Computed values

WLiRbO$_{4}$ (space group P31c, #159) / r²SCAN / volume: 18.2 Å3/atom
Ga$_{2}$Al$_{2}$In$_{2}$Te$_{5}$Se (space group Cm, #8) / HSE06+D3 / a: 18.00 Å / lattice parameter b: 4.106 Å / cell length c: 10.73 Å / mass density: 4.931 g/cm3 / mean NN distance: 2.613 Å / conventional-cell β: 104.6 °
C$_{14}$H$_{14}$NiO$_{16}$ (space group P-1, #2) / HSE06 (remark: doubtful: it includes the strain energy of another functional's geometry) / formation energy from the elements: -0.78 eV per atom
niobium gallium carbide (Nb$_{2}$GaC) (space group R-3m, #166) / PBEsol / N(E) within ~0.2 eV of E$_{F}$: 0.438 states/eV per atom / average Fermi velocity: 4.867 10⁵ m/s / Hill-averaged shear modulus G$_{H}$: 83.86 GPa / Young's modulus (Voigt–Reuss–Hill average): 217.9 GPa / second-order elastic constant C$_{11}$: 329.8 GPa / second-order elastic constant C$_{12}$: 97.60 GPa
CoCrMn$_{3}$Ge$_{3}$ (space group P6$_{3}$22, #182) / PBEsol+DMFT / max. long-lived d moment (PM state): 2.835 Bohr magnetons / largest instantaneous d-shell magnetic moment: 3.171 Bohr magnetons
rock-salt yttrium monoselenide, -0.8% uniaxial strain along [001] / SOGGA / volume: 22.6 Å3/atom; vs experiment: unstrained YSe (Fm-3m): volume = 23.19 Å³/atom (diffraction)
Rb4CsH5 (space group R-3m) / r²SCAN / formation energy from the elements: -0.26 eV per atom
GaCuSi$_{2}$O$_{6}$ (space group R3, #146), -2% biaxial strain in the (0001) plane / HSE06 / calculated E$_{g}$: 2.56 eV